Calculated properties

r²SCAN run on ReSi15N32 (R-3) finished: bulk modulus K = 344 GPa
PBEsol run on V17S32 (C2/m) (remark: the magnetic order is undecided) finished: largest local moment = 1.15 μ_B, saturation magnetization = 0.02 T, absolute value of the spin polarization at EF = 6 %, lowest energy among non-FM spin configurations, referenced to FM = -4 meV per magnetic atom
HSE06 run on CaGaAl3O7 (C2) finished: theoretical Eg (direct) = 5.42 eV, D_calc = 3.29 g/cm³, E_compound − E_competing phases = 2 meV atom⁻¹
r²SCAN run on LuScAl2O6 (Pmc21) finished: formation energy per atom = -3.58 eV per atom
r2SCAN+U+rVV10 run on NiMo3F20 (P-1) finished: bulk modulus K = 20 GPa
r2SCAN+rVV10 run on Rb2GdThO3N (Pm) finished: D_calc = 6.91 g/cm³, E_compound − E_competing phases = 62 meV atom⁻¹, cohesive energy per atom = 5.73 eV per atom
r²SCAN run on Zn3W3O8 (R-3m) finished: D_calc = 7.83 g/cm³, E_compound − E_competing phases = 68 meV atom⁻¹, cohesive energy per atom = 5.43 eV per atom
DD-RSH-CAM with spin-orbit coupling run on RbBaZrNbO6 (F-43m) finished: theoretical bandgap = 4.62 eV
r²SCAN run on Ni23CuSn4Ge2TeSe3 (P4mm) finished: formation energy per atom = -0.18 eV per atom
r²SCAN run on BaCuTeF (P4/nmm) finished: theoretical bandgap = 1.22 eV; vs measured: band gap = 2.3 eV
r2SCAN+U run on Li2Zn11Ni9Mn2O24 (P-3m1) finished: volume = 9.5 A^3/atom
r²SCAN run on MgTa2O6 (P321) finished: theoretical bandgap = 4.05 eV; vs measured: MgTa2O6 (P42/mnm): band gap = 4.28 eV (absorption edge in optical transmission)
r²SCAN run on Mg3P2 (Ia-3) finished: magnetization M = 0.00 μ_B/atom
r²SCAN run on K2BiPaO6 (Fm-3m), (100) surface finished: ionization potential = 4.99 eV
r²SCAN run on Ti2TcFe (114) surface (P4/mmm) finished: surface energy σ = 2.68 J m-2
r²SCAN run on LaYCu6Ga4Rh4O24 (P2/m) finished: volume = 10.0 A^3/atom